Simulation summary

As measured, Ti2O3 (R-3c) has a volume of 10.44 Å³/atom (diffraction). Calculations on Th2S3-type titanium(III) oxide (No. 62) with PBE yield a volume of 9 Å³ per atom.
With r²SCAN+rVV10, we obtain for orthorhombic V$_4$TeS$_8$Br$_4$ (No. 59) a volume of 26 Å³ per atom.
With r²SCAN+U, we obtain for tetragonal Ca$_3$Co$_3$Fe$_2$O$_{12}$ (No. 142) a volume of 11 Å³ per atom.
Experimentally, CsF (Fm-3m) has a volume of 27.11 Å³/atom (diffraction). Calculations on CsCl-type CsF (Pm-3m) with r2SCAN yield a volume of 24 Å³ per atom.
Calculations on tetragonal Mn$_4$GeS$_2$ (No. 139) with r2SCAN yield a volume of 19 Å³ per atom.
With r²SCAN+rVV10, we obtain for hexagonal Cr(IO$_3$)$_3$ (No. 173) a volume of 14 Å³ per atom.
With r²SCAN+U, we obtain for Cs2NaCeF6 (R-3m) a volume of 21 Å³ per atom.
Calculations on monoclinic Li$_3$FeNbO$_5$ (No. 8) with r²SCAN+U yield a volume of 10 Å³ per atom.